Computed values

At the r²SCAN level, Ga1 Rh1 Zn2 [P21/m] shows a mean density of states in a window of roughly ±0.2 eV centred on EF of 0.353 states/eV per atom.
According to rMS-RPBEl, neutral V(P) in As2 In3 P1 [P63mc] (36-atom cell) (remark: doubtful) has a total magnetic moment per cell of 0.334 μB and a maximum local spin moment of 0.035 μB.
Experiment gives F5 K1 Zr1 (P-1) a volume of 13.64 Å³/atom (293 K, diffraction). According to HSE, F5 K1 Zr1 [Immm] has a cell volume per atom of 20.6 Å³ per atom.
According to r2SCAN+SOC, Ba1 Pb3 Pd1 [Fmm2] has a mean density of states in a window of roughly ±0.4 eV centred on EF of 0.362 states/eV per atom.
Experiment gives undoped SrHfO3 (cubic perovskite, Pm-3m) a band gap of 6.1 eV. At the r2SCAN+D3(BJ) level, a neutral Hf-on-Sr antisite in SrHfO3 [R-3c] (40-atom cell) shows a computed max. energy gap near EF of 3.503 eV and a computed ε(lowest unoccupied) − ε(highest occupied) of 1.288 eV.
According to HSE, Sb(Si) (site 2 of 2) in O2 Si1 [Cc] (1 in 12) has a substitution energy of 6.69 eV.
At the WC level, a (110) slab of Cu1 Fe2 Zr3 (about 9 Å thick) shows an electron work function of 3.46 eV.
According to GGA-PBEsol, Co5 Ta1 Ti6 [Immm] has a polycrystalline longitudinal sound velocity of 5.647 km s⁻¹, a transverse acoustic velocity vT in polycrystalline form of 2.674 km s⁻¹ and an elastic-constant Debye temperature TD of 378.1 K.
At the BEEF-vdW level, S6 Se1 Te1 W4 [Pm] shows a hole conductivity effective mass (directional harmonic mean) of 1.065 m_e and a mixing energy relative to W2S3Se and W2S3Te in the P2/m structure of 1.890 meV per atom.
According to r²SCAN, the C1 Cr1 Ti1(11-20) surface [R3m] (10.3 Å film) has an electron work function of 3.23 eV.
According to HISS, the Al3 As5 B1 In1(11-20) surface [R3m] (7.9 Å film) has an EA of 3.94 eV.
According to r2SCAN+SOC, Cu2 Mg1 Sn1 Te4 [P-42m] (remark: doubtful: the average over energy may be far from the value at the Fermi level itself, and can even change the other way) has a mean density of states in a window of roughly ±0.4 eV centred on EF of 0.155 states/eV per atom.
At the r2SCAN0 level, Ca1 Ga4 O7 [C2/c] shows a computed max. energy gap near EF of 5.691 eV and a computed ε(lowest unoccupied) − ε(highest occupied) of 5.691 eV.
According to HSE, a neutral Sr vacancy (site 2 of 2) in Sr2TlInI6 [R3] (30-atom cell) has a mean outward relaxation of the nearest neighbours around the defect of 0.298 Å and a largest atomic shift in the host crystal of 0.820 Å.
According to PBEsol+DMFT, Pd2Co2Ni2Si2Ge [Pm] has a largest paramagnetic-state d-shell local moment at long times of 0.384 μB, a largest instantaneous d-shell moment m_inst of 1.419 μB and a quasiparticle mass enhancement of 1.444.
At the r²SCAN level, a neutral Al vacancy (6-fold site) in Ru5Al6 [C2/m] (33-atom cell) shows a mean outward relaxation of the nearest neighbours around the defect of -0.152 Å and a largest atomic shift in the host crystal of 0.308 Å.
According to r²SCAN, the Al1 Sr1(11-20) surface [R-3m] (6.7 Å film) has a ⟨dNN⟩ of 2.956 Å, an extent of the slab's atomic coordinates along the surface normal of 4.562 Å and a shortest interatomic distance of 2.539 Å.
According to PET-OMat-S (machine-learned potential), neutral V(Sb) (site 2 of 7) in Ga6 In1 Sb7 [P1] (28-atom cell, from the pure elements) has a formation enthalpy of 1.99 eV.
According to GGA-PBEsol, Co1 La3 Sn1 [Pm-3m] has a mean density of states in a window of roughly ±0.4 eV centred on EF of 0.708 states/eV per atom.
At the GGA-PBEsol level, Bi3 P1 S4 Y4 [I-42m] (remark: doubtful) shows a mean density of states in a window of roughly ±0.4 eV centred on EF of 0.099 states/eV per atom and a mixing energy relative to YBiS and YPS in the P4/nmm structure of 14.53 meV per atom.
According to SevenNet-l3i5 (machine-learned potential), Cd2SSe [Pmmn] has a ΔEf of -0.49 eV per atom.
According to HSE, the (010) surface of La2PtSi2 [C2/m] (4.3 Å film) has a computed electronic band gap of 0.00 eV.
According to r2SCAN+D3(BJ), neutral V(H) in As1 Ca1 H1 Zn1 [R-3m] (56-atom cell) has a computed max. energy gap near EF of 0.366 eV and a computed ε(lowest unoccupied) − ε(highest occupied) of 0.366 eV.
According to PBEsol+D3(BJ), As1 Bi3 O4 Se3 [Amm2] (remark: doubtful: it includes the strain energy of another functional's geometry) has a mixing energy relative to Bi4Se3O4 and As4Se3O4 in the Amm2 structure of 1.480 meV per atom.